Calculated properties

Boltzmann equation in r2SCAN+rVV10, with In's mass set to 69.7 predicts that Mg₂In₂Te₅ (magnesium indium telluride) [No. 164] (temperature: 300, mass of: In, mass: 69.7) has a Tr(κph)/3 at T = 300 K from the phonon Boltzmann equation at the r2SCAN level, with one atomic species assigned a different mass of 1.61 W m-1 K-1, a phonon thermal conductivity κph in the highest-κ direction at 300 K, from the Boltzmann equation with r2SCAN and a modified mass for one element of 2.11 W m-1 K-1, a minimum over directions of the lattice thermal conductivity κl at 300 K from r2SCAN Boltzmann transport with mass substitution on one element of 0.62 W m-1 K-1, a κL,max/κL,min at 300 K (r²SCAN, BTE, mass of one element modified) of 3.40, a r2SCAN BTE isotope-pure κph at T = 300 K, averaged over directions, with one element assigned a different mass of 1.62 W m-1 K-1 and a mean phonon Γ/ω at 300 K (r2SCAN BTE, atomic mass of one species altered) of 5.11 %. Experiment gives LiBr·H2O (Cmcm) a formation enthalpy of -662.4 kJ/mol for LiH2BrO, or -1.373 eV/atom (powder, 298.15 K, National Bureau of Standards evaluation of thermochemical measurements). r2SCAN gives LiBr·H₂O [No. 63] a ΔHf of -1.36 eV/atom. r2SCAN gives Mg2Pt2Ga [C2/c] a spin polarization of the current (negative for minority spin) of 0.00 %, a lowest plasma frequency ωp along any direction of 3.05 eV, a largest principal plasma frequency of 5.29 eV, a ρλ product of 24.4 10⁻¹⁶ Ω m², a (ρλ)_min (best transport axis) of 15.1 10⁻¹⁶ Ω m² and a resistivity–mean free path product along the least favorable axis of 36.0 10⁻¹⁶ Ω m². HSE06, on the structure from r2SCAN gives Mg₃MnTe₄ (magnesium manganese telluride) [No. 121] a high-frequency dielectric constant of 5.20. Experiment gives Hf (P63/mmc) a work function of 3.9 eV (commercially pure, 0.2-3% Zr). r2SCAN gives the (20-23) face of alpha-hafnium a workfunction of 3.73 eV. r2SCAN, of the electrons alone, at long wavelengths predicts that AgIn(SeO4)2 [C2/m] has a birefringence of 0.073 and a n of 1.811. r2SCAN predicts that ZrNb₃C₄ (zirconium niobium carbide) [No. 166] has a r2SCAN pairing gap variation over the Fermi surface, with spin-orbit correction if any of 31 %, an intrinsic London penetration depth from r²SCAN, with any correction for spin-orbit coupling of 49 nm, a clean-limit coherence length (r2SCAN, with any SOC correction) of 32 nm, a λep⟨(ħω)²⟩ in r²SCAN, including any correction for spin–orbit coupling of 1369 meV² and a logarithmically averaged phonon energy ħω_log of 26.5 meV. r2SCAN gives the Cs-Au-Pb compound CsAu₃Pb₄ [No. 63] a ρ of 10.47 g/cm³, an energy relative to competing phases of 60 meV atom⁻¹, an E_coh per atom of 2.93 eV/atom and a D(EF) of 0.40 per eV per atom. In experiments on CuInS2 (I-42d), the volume is 21.20 Å³/atom (diffraction). r2SCAN gives CuAu-ordered copper indium sulfide a cell volume per atom of 21.2 Å^3/atom. r2SCAN gives vanadium monoxide [No. 59] a maximum on-site magnetic moment of 2.05 μ_B, a saturation magnetisation μ_0M_s of 0.00 T and an E(lowest non-FM order) − E(FM) of -451 meV per magnetic atom. r2SCANh gives wallisite TlPbCuAs₂S₅ a low-frequency dielectric constant of 21.4. HSE06 predicts that hexagonal yttrium oxysulfide has a lattice thermal conductivity along the a axis at 300 K from the Boltzmann transport equation with HSE06 of 16.72 W m-1 K-1, a lattice thermal conductivity κb at 300 K from HSE06 BTE calculations of 16.72 W m-1 K-1, a phonon thermal conductivity along c at 300 K from Boltzmann transport calculations with the HSE06 hybrid functional of 11.63 W m-1 K-1, a Λ at κ_cum/κL = 0.5 (HSE06 phonon BTE, 300 K) of 53.1 nm, an isotropic average of κl at 300 K in the absence of isotopic disorder (HSE06 Boltzmann transport calculation) of 15.08 W m-1 K-1 and a HSE06 four-phonon scattering fraction for heat-carrying modes at 300 K of 3.6 %. phonons at Γ and the response to a field (r2SCAN+rVV10) gives BaCu2SnSe4 [Ama2] a static relative permittivity supplied to AMSET of 12.3 and an effective PO phonon energy ħω_PO of 20 meV. G₀W₀@r2SCAN (with r2SCAN's spin-orbit coupling added) gives Ga₂TeSe₂ [No. 109] a calculated direct bandgap Eg,dir (G0W0 with SOC) of 2.92 eV and a calculated difference between the direct and fundamental band gaps (G0W0+SOC) of 0.10 eV. r2SCAN+rVV10 gives Rb2As3 [Fmmm] a ρ of 3.81 g/cm³, an energy relative to competing phases of -22 meV atom⁻¹ and an E_coh per atom of 2.71 eV/atom. AMSET (on r2SCAN's bands) gives Rb₃BiO₄ (rubidium bismuth oxide) [No. 161] an electron drift mobility in the photodiode of 7.3 cm2/V·s and a photodiode hole mobility μh of 0.0 cm2/V·s. r2SCAN+rVV10 predicts that Ba(SH)I [No. 186] has a ΔHf of -1.48 eV/atom. r2SCAN, from the Fermi surface predicts that the Zr-Rh-Zn compound ZrRh₆Zn [No. 123] has a directionally averaged Drude plasma energy of 4.87 eV. r2SCAN gives Hf₂TiN (hafnium titanium nitride) [No. 194] a magnetization M of 0.00 μ_B/atom. vdW-DF-cx gives CuAlP₂Se₆ [No. 146] a ΔHf of -0.28 eV/atom. r2SCAN predicts that the (221) face of Sm₃GaO₆ (samarium gallium oxide) [No. 36] (remark: may be polar) has a specific surface energy of 1.21 J/m2. derived from AMSET without the carriers' screening of phonons (r2SCAN's bands fitted to HSE06's, with spin-orbit coupling), and from the phonons' Boltzmann equation (r2SCAN+rVV10) predicts that Cu2MgSiSe4 [Pmn21] has a figure of merit zT at 600 K and optimal electron doping, with κl scaled from its 300 K value of 0.195. r2SCAN+rVV10 gives the (010) surface of beta-Ga2Se3 [Cc] a specific surface energy of 0.51 J/m2. phonons at Γ and the response to a field (r2SCAN) gives Cu₂ZnGeTeS₃ [No. 1] (temperature: 600, bands: hse06, carriers: electrons, doping: 19) a static relative permittivity supplied to AMSET of 12.2 and an effective PO phonon energy ħω_PO of 34 meV.